DFT results

LDA gives KAu (space group P-6m2, No. 187) a mean atomic volume of 31.7 Å³/atom.
LDA gives 1T-MoTe2 (remark: doubtful: it includes the strain energy of another functional's geometry) an energy relative to the 2H phase of 179.3 meV per atom.
r2SCAN+rVV10 gives SnBiO2Br (space group I4mm) a lowest zone-center optical phonon frequency (negative if imaginary) of 81.13 cm^-1, a directionally averaged lattice thermal conductivity κL at 300 K of 5.077 W/mK, a basal-plane (⊥ c) lattice thermal conductivity at T = 300 K of 7.021 W/mK, a κL along the c axis at 300 K of 1.189 W/mK and an isotropic average of the lattice thermal conductivity tensor at 300 K in the absence of isotopic disorder of 5.101 W/mK.
LDA predicts that K2TiF6 (space group Fm-3m, No. 225) has an E_f of -3.44 eV per atom.
r2SCAN gives AlGaPSb (space group Cc, No. 9) an E_f of -0.40 eV per atom.
rev-vdW-DF2 gives PtTeCl2 (space group P2_1/m, No. 11) (remark: doubtful: it relaxed to a cell whose proportions differ from the given one's by over 8%) an E_f of -0.52 eV per atom.
r2SCAN gives Au4CuSi (space group P4/mmm, No. 123) a computed bandgap of 0.00 eV.
OFR2 gives Sc4BiTe4 (space group C2/m) (remark: doubtful: it includes the strain energy of another functional's geometry) an E_f of -1.22 eV per atom.
HSE06 gives TaWGeSi3 (space group P4mm) (-1.6% biaxial strain in the (100) plane) a density of states within about 0.2 eV of the Fermi energy of 0.192 states/eV per atom, a strain energy of 8.824 meV per atom and an average in-plane stress (tensile positive) of -6.492 GPa.
HSE06 gives KSnAs (space group P3m1) a mean atomic volume of 32.0 Å³/atom. As measured, KSnAs (P63mc) has a volume of 31.13 Å³/atom (diffraction).
PBEsol predicts that Ga2B2AsP3 (space group Pm, No. 6) (on the lattice of Al2B2AsP3) has a lowest zone-center optical phonon frequency (negative if imaginary) of 75.13 cm^-1.
HISS+SOC predicts that NbCd2 (space group P6/mmm, No. 191) has a lowest zone-center optical phonon frequency (negative if imaginary) of 43.54 cm^-1.